Computed values

Compound	Space group	System	Functional	Remark	Average electron effective mass [mₑ]	experimental value
trigonal Bi3Br2Ca6Cl	P31m, trigonal	-	LAK	-	0.25	-
tetragonal AlAsO4	I-4, tetragonal	(001) plane strained biaxially by +1.6%	DFT (PBEsol)	-	0.60	-
8H-ZnS	P63mc	+2% biaxial strain in the (0001) plane, other dimensions held	PBEsol+D3(BJ)	-	0.16	unstrained ZnS (phase not stated): electron mass 0.27 m_e (300 K, zincblende and wurtzite not distinguished)
cubic perovskite O3SrTi	-	(111) plane strained biaxially by -1.5%	DFT (PBE)	-	0.55	O3SrTi (Pm-3m): electron mass 1.5 mₑ (a cyclotron mass, at a low temperature, by quantum oscillations, on electron-doped single crystals)
trigonal Ca5O6Zn	P-3m1, trigonal	-	DFT (PBE)	-	0.69	-
monoclinic AlGaIn2N8Sc4	Cm, monoclinic	uniaxial strain ∥ [010]: +1.5%	DFT (PBEsol)	doubtful	0.43	-
GaP	-	-	DFT (PBEsol)	doubtful	0.19	electron mass 0.25 m_e (n-type, cyclotron mass, B along [100], pulsed-field cyclotron resonance)
trigonal Se3TeW2	P3m1, trigonal	pressurized to 8 GPa	DFT (LDA)	-	0.38	-
Mg2Zn5O7	R3m	-	vdW-DF-cx	-	0.21	-
rhombohedral HfO6Pb2Ti	R3m, rhombohedral	-	DFT (r2SCAN)	-	1.23	-
monoclinic InN4Sc3	C2/m, monoclinic	(001) plane strained biaxially by +2.25%	DFT (PBE)	-	0.56	-
tetragonal perovskite BaO3Ti	-	lattice fixed to that of PbTiO3	DFT (PBEsol)	-	0.59	BaO3Ti (P4mm): electron mass 6.5 m_e (n-type)